First-principles data

Q: What does DFT-PBEsol give for Ti2RuNi2Ga5 (P4/mmm)?
A: The elastic constant C33 is 201.3 GPa, the elastic constant C44 is 103.4 GPa, the Poisson's ratio (Hill) is 0.303, the polycrystalline longitudinal elastic wave velocity vl is 5.496 km/s, the S-wave velocity of the polycrystalline material is 2.924 km/s and the Debye temperature (elastic) is 407.8 K.

Q: What does DFT-PBEsol give for scheelite-type PbWO4 (I41/a)?
A: The elastic constant C33 is 95.48 GPa, the elastic constant C44 is 23.01 GPa, the Poisson's ratio (Hill) is 0.348, the polycrystalline longitudinal elastic wave velocity vl is 3.570 km/s, the S-wave velocity of the polycrystalline material is 1.724 km/s and the Debye temperature (elastic) is 234.9 K.

Q: What does r²SCAN+D3(BJ) give for SnSeS (P-4m2)?
A: The elastic constant C33 is 24.82 GPa, the elastic constant C44 is 11.78 GPa and the Poisson's ratio (Hill) is 0.289.

Task: estimate the DFT-PBEsol result for Ti4AlGeC2 (P-6m2).
Answer: elastic constant C33 295.8 GPa, elastic constant C44 125.7 GPa, Poisson's ratio (Hill) 0.194, polycrystalline longitudinal elastic wave velocity vl 8.014 km/s, S-wave velocity of the polycrystalline material 4.939 km/s and Debye temperature (elastic) 684.5 K

Q: What does DFT-r2SCAN give for the strontium platinum tin germanide SrPtSn2Ge (I4mm) (in the unit cell of SrNiSn2Ge)?
A: The elastic constant C33 is 155.1 GPa, the elastic constant C44 is 40.63 GPa, the Poisson's ratio (Hill) is 0.338, the polycrystalline longitudinal elastic wave velocity vl is 4.192 km/s, the S-wave velocity of the polycrystalline material is 2.075 km/s and the Debye temperature (elastic) is 245.3 K.

Q: What does DFT (LDA) give for CaAgBi2 (P4/nmm)?
A: The elastic constant C33 is 78.06 GPa, the elastic constant C44 is 16.77 GPa, the Poisson's ratio (Hill) is 0.334, the polycrystalline longitudinal elastic wave velocity vl is 3.056 km/s, the S-wave velocity of the polycrystalline material is 1.526 km/s and the Debye temperature (elastic) is 173.2 K.

Q: What does DFT-r2SCAN give for the V-Ta-Al compound V3Ta2Al (P4/mmm) (in the unit cell of V3W2Al)?
A: The elastic constant C33 is 327.2 GPa, the elastic constant C44 is 58.99 GPa, the Poisson's ratio (Hill) is 0.362, the polycrystalline longitudinal elastic wave velocity vl is 5.433 km/s, the S-wave velocity of the polycrystalline material is 2.527 km/s and the Debye temperature (elastic) is 348.1 K.

Q: What does r²SCAN+D3(BJ) give for XeBr4 (I4/m) (at 4 GPa)?
A: The elastic constant C33 is 53.88 GPa, the elastic constant C44 is 4.45 GPa and the Poisson's ratio (Hill) is 0.303.

Task: estimate the DFT-PBEsol result for LaIr2SnSi (I4mm).
Answer: elastic constant C33 184.1 GPa, elastic constant C44 89.17 GPa, Poisson's ratio (Hill) 0.254, polycrystalline longitudinal elastic wave velocity vl 4.632 km/s, S-wave velocity of the polycrystalline material 2.661 km/s and Debye temperature (elastic) 327.8 K

Task: estimate the BEEF-vdW result for alpha-cristobalite SiO2 (P41212).
Answer: elastic constant C33 47.74 GPa, elastic constant C44 71.49 GPa, Poisson's ratio (Hill) -0.132, polycrystalline longitudinal elastic wave velocity vl 5.722 km/s, S-wave velocity of the polycrystalline material 4.275 km/s and Debye temperature (elastic) 561.4 K
Experimentally, it has a C33 of 42.4 GPa (single crystal, Brillouin scattering), a C44 of 67.2 GPa (Brillouin scattering), a Poisson's ratio of -0.169 (alpha cristobalite) and a Debye temperature of 475 K (α-cristobalite, calorimetric, low-temperature limit, approximate). Experimentally, SiO2 (amorphous) has a transverse speed of sound of 3764 m/s (293 K, fused silica). Experimentally, SiO2 (quartz, P3121) has a longitudinal speed of sound of 5.73 km/s (natural).

Q: What does DFT-PBEsol give for hexagonal Cr2N?
A: The elastic constant C33 is 446.8 GPa, the elastic constant C44 is 183.2 GPa, the Poisson's ratio (Hill) is 0.286, the polycrystalline longitudinal elastic wave velocity vl is 8.667 km/s, the S-wave velocity of the polycrystalline material is 4.741 km/s and the Debye temperature (elastic) is 747.3 K.

Q: What does DFT-HSE06 give for Rh3CuAl4 (P4/mmm)?
A: The elastic constant C33 is 276.8 GPa, the elastic constant C44 is 117.9 GPa, the Poisson's ratio (Hill) is 0.260, the polycrystalline longitudinal elastic wave velocity vl is 6.578 km/s, the S-wave velocity of the polycrystalline material is 3.745 km/s and the Debye temperature (elastic) is 525.5 K.

Task: estimate the DFT-PBEsol result for ordered Ge0.2Si0.8C (P3m1) (in the unit cell of SnSi4C5).
Answer: elastic constant C33 429.3 GPa, elastic constant C44 141.3 GPa, Poisson's ratio (Hill) 0.120, polycrystalline longitudinal elastic wave velocity vl 10.32 km/s, S-wave velocity of the polycrystalline material 6.777 km/s and Debye temperature (elastic) 982.1 K

Q: What does DFT-PBEsol give for the Ca-Ni compound Ca2Ni3 (P-3m1)?
A: The elastic constant C33 is 49.75 GPa, the elastic constant C44 is 8.65 GPa and the Poisson's ratio (Hill) is 0.273.

Q: What does DFT-PBEsol give for Sc2In3AlN6 (P3m1)?
A: The elastic constant C33 is 402.3 GPa, the elastic constant C44 is 107.5 GPa, the Poisson's ratio (Hill) is 0.250, the polycrystalline longitudinal elastic wave velocity vl is 7.395 km/s, the S-wave velocity of the polycrystalline material is 4.269 km/s and the Debye temperature (elastic) is 626.8 K.

Q: What does DFT-PBEsol give for Pt3AgZn2 (P4/mmm)?
A: The elastic constant C33 is 224.6 GPa, the elastic constant C44 is 85.58 GPa, the Poisson's ratio (Hill) is 0.354, the polycrystalline longitudinal elastic wave velocity vl is 4.251 km/s, the S-wave velocity of the polycrystalline material is 2.018 km/s and the Debye temperature (elastic) is 276.9 K.

Task: estimate the HSE03 result for the Pt-Au compound Pt5Au (P4/mmm).
Answer: elastic constant C33 279.0 GPa, elastic constant C44 37.18 GPa, Poisson's ratio (Hill) 0.418, polycrystalline longitudinal elastic wave velocity vl 3.779 km/s, S-wave velocity of the polycrystalline material 1.420 km/s and Debye temperature (elastic) 192.1 K

Task: estimate the DFT-r2SCAN result for the hafnium palladium antimonide Hf2PdSb3 (P-4m2).
Answer: elastic constant C33 178.5 GPa, elastic constant C44 28.16 GPa, Poisson's ratio (Hill) 0.339, polycrystalline longitudinal elastic wave velocity vl 3.979 km/s, S-wave velocity of the polycrystalline material 1.965 km/s and Debye temperature (elastic) 234.1 K

Q: What does DFT-PBEsol give for V3W2Al (P4/mmm)?
A: The elastic constant C33 is 323.3 GPa, the elastic constant C44 is 73.65 GPa, the Poisson's ratio (Hill) is 0.318, the polycrystalline longitudinal elastic wave velocity vl is 5.534 km/s, the S-wave velocity of the polycrystalline material is 2.857 km/s and the Debye temperature (elastic) is 393.5 K.

Task: estimate the DFT-r2SCAN result for the hafnium zirconium niobium nitride Hf3Zr2NbN6 (P3m1).
Answer: elastic constant C33 568.1 GPa, elastic constant C44 128.5 GPa, Poisson's ratio (Hill) 0.249, polycrystalline longitudinal elastic wave velocity vl 6.845 km/s, S-wave velocity of the polycrystalline material 3.956 km/s and Debye temperature (elastic) 577.8 K

Q: What does DFT-PBEsol give for the nickel aluminum antimonide Ni12AlSb3 (P4/mmm) (in the unit cell of Ni12AlAs3)?
A: The elastic constant C33 is 402.4 GPa, the elastic constant C44 is 143.9 GPa, the Poisson's ratio (Hill) is 0.322, the polycrystalline longitudinal elastic wave velocity vl is 6.640 km/s, the S-wave velocity of the polycrystalline material is 3.402 km/s and the Debye temperature (elastic) is 509.8 K.

Q: What does DFT-r2SCAN give for the potassium thallium bromide KTlBr2 (R-3m) (in the unit cell of KTlI2)?
A: The elastic constant C33 is 12.82 GPa, the elastic constant C44 is 4.78 GPa, the Poisson's ratio (Hill) is 0.175, the polycrystalline longitudinal elastic wave velocity vl is 1.808 km/s, the S-wave velocity of the polycrystalline material is 1.135 km/s and the Debye temperature (elastic) is 105.0 K.

Task: estimate the rev-vdW-DF2 result for SiSeS (P-4m2).
Answer: elastic constant C33 29.38 GPa, elastic constant C44 12.04 GPa and Poisson's ratio (Hill) 0.275

Q: What does DFT-HSE06 give for the platinum indium germanide Pt5InGe (P4/mmm)?
A: The elastic constant C33 is 289.4 GPa, the elastic constant C44 is 80.80 GPa, the Poisson's ratio (Hill) is 0.343, the polycrystalline longitudinal elastic wave velocity vl is 4.284 km/s, the S-wave velocity of the polycrystalline material is 2.096 km/s and the Debye temperature (elastic) is 276.7 K.

Task: estimate the DFT-PBEsol result for the Mg-Pt-Pd compound Mg2Pt9Pd (P4/mmm).
Answer: elastic constant C33 315.5 GPa, elastic constant C44 113.2 GPa, Poisson's ratio (Hill) 0.328, polycrystalline longitudinal elastic wave velocity vl 4.443 km/s, S-wave velocity of the polycrystalline material 2.247 km/s and Debye temperature (elastic) 304.7 K

Q: What does DFT-r2SCAN give for Mg2La2Sb2N (I4/mmm)?
A: The elastic constant C33 is 135.5 GPa, the elastic constant C44 is 28.28 GPa, the Poisson's ratio (Hill) is 0.236, the polycrystalline longitudinal elastic wave velocity vl is 4.544 km/s, the S-wave velocity of the polycrystalline material is 2.671 km/s and the Debye temperature (elastic) is 304.9 K.

Task: estimate the DFT-PBEsol result for the zinc yttrium tin nitride ZnY2SnN4 (I-42m).
Answer: elastic constant C33 141.5 GPa, elastic constant C44 36.37 GPa, Poisson's ratio (Hill) 0.383, polycrystalline longitudinal elastic wave velocity vl 5.414 km/s, S-wave velocity of the polycrystalline material 2.357 km/s and Debye temperature (elastic) 317.6 K

Task: estimate the DFT-r2SCAN result for the calcium rhodium palladium germanide CaRhPdGe2 (I-4m2).
Answer: elastic constant C33 161.2 GPa, elastic constant C44 50.75 GPa, Poisson's ratio (Hill) 0.320, polycrystalline longitudinal elastic wave velocity vl 4.730 km/s, S-wave velocity of the polycrystalline material 2.432 km/s and Debye temperature (elastic) 308.4 K

Q: What does rev-vdW-DF2 give for Cu2MoTe4 (I-42m)?
A: The elastic constant C33 is 35.97 GPa, the elastic constant C44 is 13.58 GPa and the Poisson's ratio (Hill) is 0.230.

Task: estimate the DFT-r2SCAN result for the Mo-Ni compound MoNi7 (P-6m2).
Answer: elastic constant C33 416.6 GPa, elastic constant C44 66.93 GPa, Poisson's ratio (Hill) 0.336, polycrystalline longitudinal elastic wave velocity vl 6.121 km/s, S-wave velocity of the polycrystalline material 3.041 km/s and Debye temperature (elastic) 456.7 K

Q: What does DFT-r2SCAN give for the potassium lutetium telluride KLuTe2 (R-3m) (in the unit cell of KGdTe2)?
A: The elastic constant C33 is 41.35 GPa, the elastic constant C44 is 17.12 GPa, the Poisson's ratio (Hill) is 0.207, the polycrystalline longitudinal elastic wave velocity vl is 3.021 km/s, the S-wave velocity of the polycrystalline material is 1.836 km/s and the Debye temperature (elastic) is 182.3 K.

Task: estimate the DFT (LDA) result for TlSbF6 (R-3m) (initial structure: C2/m).
Answer: elastic constant C33 68.22 GPa, elastic constant C44 4.39 GPa, energy per atom referenced to the R-3m structure 0.00 meV atom⁻¹, Poisson's ratio (Hill) 0.362, polycrystalline longitudinal elastic wave velocity vl 2.906 km/s and S-wave velocity of the polycrystalline material 1.353 km/s